compound	symmetry	case	method	remark	result	measured
Zr₃Sc	Pm3̄m, No. 221	-	DFT (PBEsol)	-	density of states N(E) averaged over approximately EF ± 0.2 eV 1.458 states/eV per atom; ⟨vF⟩ 3.537 10⁵ m/s; intraband plasma frequency ωp (isotropic average) 5.010 eV; directionally averaged resistivity–mean free path product 8.199 10⁻¹⁶ Ω m²	-
Tl2SiF6	Fm-3m	-	DFT (r2SCAN)	-	ρ 6.133 g/cm3; nearest-neighbor distance averaged over all atoms 1.992 Å; length of lattice vector a 8.418 Å; ⟨d⟩ from the Tl site to its 12 NNs 3.003 Å	density 5.72 g/cm³, a = 8.6 Å (J1_1 (K2PtCl6 type), diffraction)
CuAl	P2/m, No. 10	-	DFT (r2SCAN)	-	⟨d⟩ from the Cu site to its 12 NNs 2.650 Å	-
Ag	Fm-3m	+0.75% biaxial strain in the (001) plane	SCC-DFTB (tight binding)	-	density of states N(E) averaged over approximately EF ± 0.2 eV 0.338 states/eV per atom; ⟨vF⟩ 11.66 10⁵ m/s	-
zinc blende ZnSe	F4̄3m, No. 216	under biaxial strain of -0.75% in the (001) plane	AM05	-	calculated min. direct gap 1.395 eV	unstrained ZnSe (zincblende, F-43m): band gap 2.7 eV (298 K)
MgAl2O4 spinel	Fd-3m	at 4.5 GPa	DFT (PBEsol)	-	volume per atom 9.3 Å³/atom	MgAl2O4 (Fd-3m) at ambient pressure: volume 9.42 Å³/atom (diffraction)
hexagonal close-packed Ru	-	external pressure of 4.5 GPa	DFT (LDA)	without LO-TO splitting	highest optical phonon frequency at Γ 278 cm-1	-
TiMo₂	P3̄m1, No. 164	-	MACE-MPA-0 (machine-learned potential)	-	second-order elastic constant C44 99.24 GPa; VRH Poisson's ratio 0.343; longitudinal sound velocity vl (polycrystalline) 6.066 km s⁻¹; transverse acoustic velocity vT in polycrystalline form 2.963 km s⁻¹; θD from the mean sound velocity 394.5 K	-